Calculated properties

Compound & Space group & System & Method & Remark & Result & experiment \\
\hline
AgAlS2 & P3m1, #156 & biaxial ε∥ = -3%, (0001) plane & DFT-PBEsol & - & computed direct band gap 1.608 eV & unstrained AgAlS2 (chalcopyrite, I-42d): band gap = 3.13 eV \\
ordered Hf1.5Ti0.5Rh & P4mm, #99 & - & DFT-HSE06 & - & enthalpy of formation -0.71 eV atom⁻¹ & - \\
Ti6Ga2As & P-62m, #189 & - & OFR2 & - & enthalpy of formation -0.59 eV atom⁻¹ & - \\
CaHfGeO5 & C2/c, #15 & - & HLE17 & - & computed band-gap energy 4.56 eV & - \\
AgScGeO4 & I-4 & on the lattice of AgAlGeO4 & DFT-PBEsol & without LO-TO splitting & highest-frequency Γ mode without LO–TO splitting 812 cm-1 & - \\
SnPbScI7 & Cm, #8 & - & DFT-r2SCAN & - & enthalpy of formation -1.10 eV atom⁻¹ & - \\
sphalerite ZnTe & - & biaxial ε∥ = +0.75%, (111) plane & DFT-r2SCAN & - & computed band-gap energy 1.69 eV & unstrained ZnTe (F-43m): band gap = 2.39 eV (2 K) \\
ordered Hf0.25Zr0.75S0.25Te1.75 & P3m1, #156 & - & SCAN+rVV10 & - & enthalpy of formation -1.04 eV atom⁻¹ & - \\
IrGe & P213, #198 & - & DFT-PBEsol & - & computed band-gap energy 0.00 eV & IrGe (B13, MnP type, Pnma): band gap = 0 eV (a metal, no gap) \\
Cd2PdCuP2 & P-6m2, #187 & - & AM05 & - & computed band-gap energy 0.00 eV & - \\
BaHfRuAs2 & I-4m2, #119 & - & DFT-HSE06 & doubtful: it includes the strain energy of another functional's geometry & enthalpy of formation -0.98 eV atom⁻¹ & - \\
TaPtGa & F-43m & - & DFT-PBEsol & doubtful & mean high-frequency relative permittivity 20.63; n∞ (orientational average) 4.542 & - \\